## Pt2RbS3 (R-3m)
r²SCAN results
volume: 24.5 Å³/atom

## Cs2AgPuI6 (C2/m)
r2SCAN+U results
volume: 45.2 Å³/atom

## PTiV2 (Cmcm)
r²SCAN results
volume: 13.7 Å³/atom

## AgRh2Y3 (P4/mmm)
r²SCAN results
volume: 21.2 Å³/atom

## CrO5TiY (Pbam)
r2SCAN+U results
volume: 11.4 Å³/atom

## GeHTe (P-1)
r2SCAN+rVV10 results
volume: 23.6 Å³/atom

## PbIn6Cl8 (R-3)
r2SCAN+rVV10 results
volume: 31.8 Å³/atom

## In8Sr (I4/mmm)
r²SCAN results
volume: 27.4 Å³/atom

## ordered Y3PtSe1.5S0.5 (C2/m)
r²SCAN results
volume: 24.2 Å³/atom

## CuYZn3 (Cmcm)
r²SCAN results
volume: 17.2 Å³/atom

## HgSnCl4 (C2/c)
r2SCAN+rVV10 results
volume: 28.2 Å³/atom

## ordered Ba0.5Sr0.5MgBi2 (I4mm)
r2SCAN+rVV10 results
volume: 32.7 Å³/atom

## Cr13W3 (Amm2)
r²SCAN results
volume: 13.4 Å³/atom

## C6H13Cl2CoN5O4 (P-1)
r2SCAN+rVV10 results
volume: 9.5 Å³/atom
experiment: volume = 10.00 Å³/atom (298 K, diffraction)

## C3Hf2Zr2 (C2/m)
r²SCAN results
volume: 14.7 Å³/atom

## V4Ir5Zn (P4/mmm)
r²SCAN results
volume: 13.8 Å³/atom